ScCl3 in R-3
functional: HSE06
theoretical minimum vertical gap between the valence and conduction bands: 5.35 eV

KNaH2 in I4_1/amd
functional: HSE06+D3
theoretical minimum vertical gap between the valence and conduction bands: 4.84 eV
volumetric mass density: 1.57 g/cm^3
decomposition energy (negative if stable): 41 meV atom⁻¹

Cs2TiAs2O6 in R-3m
functional: HSE06
theoretical minimum vertical gap between the valence and conduction bands: 3.33 eV
volumetric mass density: 4.73 g/cm^3

AgSbO3 in Fd-3m
functional: r2SCAN
theoretical minimum vertical gap between the valence and conduction bands: 0.95 eV
measured: band gap 2.3 eV (powder, spectroscopic ellipsometry)